DFT results

compound, symmetry, case, method, remark, result, measured
Al2LuScSe6, "P21/c, No. 14", -, SevenNet-0 (machine-learned potential), without LO-TO splitting, highest phonon wavenumber at q = 0 (without LO–TO splitting) 326 1/cm, -
CoNiRuSi6, "Imm2, No. 44", -, PET-OMat-S (machine-learned potential), -, bulk modulus K 163 GPa, -
Ge7Sn5, "R3, No. 146", -, PET-OMat-S (machine-learned potential), -, formation energy 0.04 eV/atom, -
C2Pb5Si, "P3m1, No. 156", -, DFT-PBEsol, -, cell volume per atom 22.6 Å³ per atom, -
WC-type TaC, P-6m2, -, DFT-PBEsol, -, mass density 14.12 g/cm^3; ⟨dNN⟩ 2.258 Å; a 3.027 Å; c-axis lattice parameter 2.859 Å; minimum pair distance r_min around Ta sites 2.258 Å, "TaC (NaCl type, Fm-3m): density 14.65 g/cm³ (X-ray)"
Hf2Si4TiZr, "Pmm2, No. 25", -, LAK, -, computed E_gap 0.00 eV, -
Bi2CuO4, "I4/mmm, No. 139", -, DFT-PBE, -, cell volume per atom 14.1 Å³ per atom, "Bi2CuO4 (P4/ncc): volume 14.96 Å³/atom (2 K, diffraction)"
In2AsSb, P-4m2, -, DFT (LDA), -, formation energy -0.13 eV/atom, -
CaCl2, "Fm-3m, No. 225", -, DFT-PBEsol, -, low-frequency dielectric constant 9.8, "CaCl2 (deformed rutile, Pnnm): static permittivity 10.5"
Ga6P5As, P-4m2, "+1% uniaxial strain along [100], other dimensions held", DFT-PBEsol, -, ⟨dNN⟩ 2.370 Å; distance from arsenic to the closest atom in its first coordination shell 2.425 Å; largest As–ligand distance in the first coordination shell 2.431 Å, -
Al5GaN6, "P31m, No. 157", -, DFT-PBE, without LO-TO splitting, highest phonon wavenumber at q = 0 (without LO–TO splitting) 709 1/cm, -
MnSb, "P63/mmc, No. 194", at 7.5 GPa, PW91, -, electronic DOS in a window of about ±0.2 eV centered on the Fermi energy 1.279 states/eV per atom; average vF 2.296 10⁵ m/s; DOS spin polarization near EF -59.24 %; maximum local spin moment 2.044 μB, "MnSb (NiAs type, P63/mmc) at ambient pressure: ordered moment 3.3 μB (powder, for Mn, 293 K, magnetic form factor extrapolated to zero scattering vector, neutron diffraction)"
MoN2Ta, "P-6m2, No. 187", -, DFT-PBE, -, cell volume per atom 10.6 Å³ per atom, -
InGaNAs, Pm, +1% biaxial strain in the (001) plane, MACE-MPA-0 (machine-learned potential), -, cell volume per atom 19.7 Å³ per atom, -
CdPb2SeTe2, "I4mm, No. 107", +1% equibiaxial strain in (001), DFT-PBE, -, energy relative to the unstrained structure 1.732 meV per atom; mean in-plane stress (negative in compression) 0.930 GPa, -
Al2F9In, "P4/mmm, No. 123", at 3 GPa, MACE-MPA-0 (machine-learned potential), -, cell volume per atom 14.1 Å³ per atom, -